Calculated properties

compound  symmetry  method  result  experiment
La3TiSb5 (lanthanum titanium antimonide)  No. 193  r2SCAN  crystal density 7.05 g/cm3; energy relative to competing phases -1 meV/atom; cohesive energy per atom 4.41 eV per atom; total DOS at the Fermi energy 0.31 per eV per atom  -
Cs6NaSbPo  No. 174  r2SCAN+rVV10  enthalpy of formation -0.6 eV per atom  -
TlSr3Fe2O8 (thallium strontium iron oxide)  No. 25  r2SCAN  crystal density 6.44 g/cm3; energy relative to competing phases 10 meV/atom; cohesive energy per atom 5.01 eV per atom; total DOS at the Fermi energy 0.05 per eV per atom  -
BaI2 (barium iodide)  No. 164  rev-vdW-DF2  V/N 51 Å³ per atom  BaI2 (Pnma): volume 42.18 Å³/atom (diffraction)